First-principles data

formula	space group	system	functional	remark	result	lab value
tetragonal Zr₂Sn₂FeCo	P42₁2	-	PBEsol+SOC	-	density of states within about 0.4 eV of the Fermi level 0.708 states/eV per atom; largest spin moment on one atom 1.231 μB; largest orbital moment on one atom, in size 0.062 μB	-
hexagonal palladium silicide	-	-1% isotropic strain within the (101̄0) plane	PET-OMAD-S (machine-learned potential)	-	energy relative to the unstrained cell 1.415 meV/atom; mean in-plane stress, positive in tension -1.755 GPa	-
rhombohedral Ti₂Al₃Ru₃	R3̄m	-	DFT (r2SCAN)	-	bulk modulus 170 GPa	-
trigonal Sn₂PtS₃Se₃	P3m1	at 1.5 GPa	CAM-B3LYP	doubtful: the step to a band edge, which was taken from another method's bands, may not hold here	theoretical band gap 3.29 eV	-
orthorhombic VWO₄	Pmc2₁	same cell size and shape as TiVO₄	DFT (r2SCAN)	-	density of states within about 0.4 eV of the Fermi level 0.288 states/eV per atom; spin polarisation near the Fermi level 31.46 %; largest spin moment on one atom 1.523 μB	-
monoclinic Ba₃HfZr₂Sb₆	C2/m	-	r2SCAN+SOC	-	volume 32.5 Å³/atom	-
Zr2MnIr2RhAl2	P-4m2	-	MACE-MPA-0 (machine-learned potential)	-	elastic constant C44 95.91 GPa; Poisson's ratio (Hill average) 0.373; longitudinal speed of sound in a polycrystal 4.788 km/s; transverse speed of sound in a polycrystal 2.156 km/s; elastic Debye temperature 288.5 K	-
Cu4CdHgCl8	Amm2	-	ωB97X	-	theoretical band gap 6.82 eV	-
hexagonal ZnS (zinc sulfide)	P6₃mc	+1% isotropic strain within the (0001) plane	DFT (r2SCAN)	-	volume 19.8 Å³/atom	unstrained ZnS (4-layer polytype, P63mc): volume 19.81 Å³/atom (diffraction)
trigonal ordered Zr₀.₇₅Ti₀.₂₅As	P3m1	-	vdW-DF3-opt1	-	density of states within about 0.2 eV of the Fermi level 0.353 states/eV per atom	-
monoclinic Co₂Fe₂Ni₃	Cm	same cell size and shape as Co₂Pd₂Ni₃	DFT (r2SCAN)	-	density of states within about 0.2 eV of the Fermi level 0.901 states/eV per atom; spin polarisation near the Fermi level -70.04 %; largest spin moment on one atom 3.120 μB	-
rhombohedral Lu₃RhO	R3̄c	-	PBEsol+DMFT	-	largest lasting moment of a d shell in the paramagnet 0.030 μB; largest instantaneous moment of a d shell 1.219 μB; mass enhancement of the quasiparticles 1.013	-